crystal & space group & case & method & remark & result & measured \\
\hline
ordered Mg0.2Zn0.8S0.8Se0.2 & R3m & +2.4% biaxial strain parallel to (0001) & PBEsol & - & strain perpendicular to the (0001) plane -1.568 % & - \\
CaCdMg2Se4 & Cm & +1% biaxial strain parallel to (001) & GLLB-SC & doubtful & hole effective mass (harmonic mean over directions) 0.804 m0 & - \\
Ag2Te (disilver telluride) & I4/mmm & - & PBE+D3(BJ) & doubtful: it includes the strain energy of another functional's geometry & energy per atom referenced to the P21/c structure 92.97 meV atom⁻¹ & - \\
Zr2CIn MAX phase & P6_3/mmc & - & PW91 & - & mean density of states in a window of roughly ±0.2 eV centred on EF 0.296 states/eV per atom & - \\
Hf3ZrO8 & Amm2 & +1.6% biaxial strain in the (100) plane & PBEsol & - & ΔE vs. the undeformed cell 4.749 meV atom⁻¹; avg. in-plane stress (+ = tension) 4.447 GPa & - \\
ordered ZnS0.8Se0.2 & R3m & +1% [1-100] uniaxial strain, lateral dimensions fixed & PBEsol & - & nearest-neighbor distance averaged over all atoms 2.336 angstrom; minimum first-shell distance around Zn 2.321 angstrom; longest Zn bond length in the first coordination shell 2.443 angstrom & - \\
VNa3P2O8 & C2/c & - & PBE+U & - & magnetization M 0.14 μ_B/atom & - \\
IrO2 & P42/mnm & +2% uniaxial strain along [001], other dimensions held & SCAN & - & mean density of states in a window of roughly ±0.2 eV centred on EF 0.482 states/eV per atom; ΔE vs. the undeformed cell 8.514 meV atom⁻¹; uniaxial stress (tension positive) 13.26 GPa & - \\
LaAlO3 (lanthanum aluminium oxide) & Imma & uniaxial strain ε = +2% along [001] & PBEsol & - & mean atomic volume 10.9 Å³ per atom & unstrained LaAlO3 (Pm-3m): volume 11.08 Å³/atom (diffraction) \\
CuGeAs & F-43m & - & LDA & - & C44 19.94 GPa; Poisson's ratio from the Hill-averaged bulk and shear moduli 0.382; polycrystalline P-wave velocity 4.479 km/s; transverse elastic wave velocity in the polycrystal 1.956 km/s; Debye temperature ΘD from the average sound velocity 256.8 K & - \\
NbTiSi2 & R-3m & - & SevenNet-l3i5 (machine-learned potential) & doubtful: it relaxed to a cell whose proportions differ from the given one's by over 8% & min. optical phonon freq. at Γ (imag. as negative) 182.1 1/cm & - \\
WFe & Cmmm & - & PBE & doubtful: it includes the strain energy of another functional's geometry & E_f 0.15 eV atom⁻¹ & - \\
ordered PdGe0.25Si0.75 & Pm & constrained to the Ni4GeSi3 lattice & WC & - & mean density of states in a window of roughly ±0.2 eV centred on EF 0.182 states/eV per atom & - \\
ordered Hf0.5Zr0.5N & C2/m & uniaxial strain ε = +1% along [100] & PET-OMAD-S (machine-learned potential) & - & mean atomic volume 11.6 Å³ per atom & - \\
Lu2MgO4 & I4/mmm & - & PBEsol & - & electron effective mass m* 0.33 m0 & - \\
IrCo2Si6 & P-3m1 & - & PBEsol & - & mean density of states in a window of roughly ±0.2 eV centred on EF 0.319 states/eV per atom & - \\
ordered Sn0.25Ge0.75Se & C2/m & -1% biaxial strain parallel to (001) & PBEsol & - & ΔE vs. the undeformed cell 1.991 meV atom⁻¹; avg. in-plane stress (+ = tension) -1.348 GPa & - \\
ordered Ge0.5Si0.5O2 & Ima2 & - & MACE-MPA-0+D3(BJ) (machine-learned potential) & - & E_f -2.33 eV atom⁻¹ & - \\
galena (PbS) & Fm-3m & -0.75% uniaxial strain along [001] & PBE & without LO-TO splitting & highest-frequency Γ mode without LO–TO splitting 73 1/cm & unstrained PbS (Fm-3m): highest zone-centre phonon 65 cm⁻¹ (at 300 K) \\
ordered In0.5Ga0.5P & P3m1 & - & PET-OMat-S (machine-learned potential) & - & mean atomic volume 23.6 Å³ per atom & - \\
In2GaP3 & Imm2 & +1.5% uniaxial strain along [100] & PBE+SOC & - & theoretical band gap 1.02 eV & - \\
zinc-blende iron mononitride & F-43m & - & PET-MAD-S 1.6 (machine-learned potential) & - & mean atomic volume 9.2 Å³ per atom & volume 9.99 Å³/atom (diffraction) \\
quartz (silicon(IV) oxide) & P3_221 & - & HSE06 & - & theoretical minimum direct band gap 8.155 eV & SiO2 (P42/mnm): optical gap 8.75 eV (single crystal, 290 K, optical absorption threshold) \\
B2 ScMg & Pm-3m & uniaxial strain ε = +1% along [110] & rVV10 & - & mean density of states in a window of roughly ±0.2 eV centred on EF 1.264 states/eV per atom; average Fermi velocity 2.998 10⁵ m/s & - \\